Computed values

Ba2Ca2SiGeS8 [Pm] | PBEsol | theoretical E_gap: 2.35 eV
vacancy-ordered double perovskite Rb2SeBr6 [#225] | HSE06 | theoretical E_gap: 2.67 eV
SrMg2N2 [P-3m1], -1.5% uniaxial strain along [1-100] | OFR2 | theoretical E_gap: 2.01 eV
HfO2 [P42/nmc], at 2.5 GPa | LDA | theoretical E_gap: 4.55 eV; vs observed: HfO2 (phase not stated) at ambient pressure: band gap = 5.9 eV
orthorhombic BaMgSe2 [#63] | PBEsol | theoretical E_gap: 1.80 eV
rhombohedral MoSTe [#160], +2% biaxial strain in the (0001) plane, other dimensions held | B1WC | theoretical E_gap: 1.01 eV
AlSb [F-43m] | DD-PBE0 | theoretical E_gap: 1.69 eV; vs observed: band gap = 1.6 eV (sphalerite, 298 K)
rhombohedral Ni5Pd [#155] | PBEsol+DMFT | theoretical E_gap: 0.00 eV
FrYSe2 [R-3m], +0.8% uniaxial strain along [11-20] | ωB97X | theoretical E_gap: 7.04 eV
cubic MgTiIrGa [#216] | revTPSS | theoretical E_gap: 1.09 eV
Ta3VPt4Al4 [P-43m] | HSE06 | theoretical E_gap: 0.92 eV
NbCo4Ag [F-43m] | HSE06 | theoretical E_gap: 0.00 eV
ZrTi2O6 [Cm], at 7.5 GPa | r2SCAN | theoretical E_gap: 3.49 eV
Pb2ZnSn2S5 [R-3m], on the lattice of Pb2CdSn2S5 | LDA | theoretical E_gap: 0.00 eV
Zr2VC [P-6m2] | HSE06 | theoretical E_gap: 0.00 eV
Sn3GeSi [R3m], +1.8% shear strain between [1-100] and [0001] | r2SCAN+rVV10 | theoretical E_gap: 0.00 eV
tetragonal Hf4Zr [#87] | HSE06 | theoretical E_gap: 0.00 eV
half-Heusler ZrPdGe | PBE0 | theoretical E_gap: 1.50 eV
orthorhombic Mg3Hf2TiIr3Al3 [#44], +0.75% biaxial strain in the (001) plane | DD-PBE0 | theoretical E_gap: 1.27 eV
InGaN2 [I-42d], +1% biaxial strain in the (001) plane, other dimensions held | HSE06 | theoretical E_gap: 1.37 eV; vs observed: In0.5Ga0.5N (alloy, wurtzite, P63mc): band gap = 1.75 eV (film, 295 K, optical absorption)
monoclinic Rb2SBr4I2 [#12] | evGW0@r2SCAN | theoretical E_gap: 2.32 eV
tetragonal WRh2Al [#123] | TM | theoretical E_gap: 0.00 eV
rhombohedral Be2CdZn2S5 [#160], +3% biaxial strain in the (11-20) plane | HSE06 | theoretical E_gap: 2.80 eV
tetragonal Zr3GeO8 [#121], +1% biaxial strain in the (110) plane | HSE12s | theoretical E_gap: 5.95 eV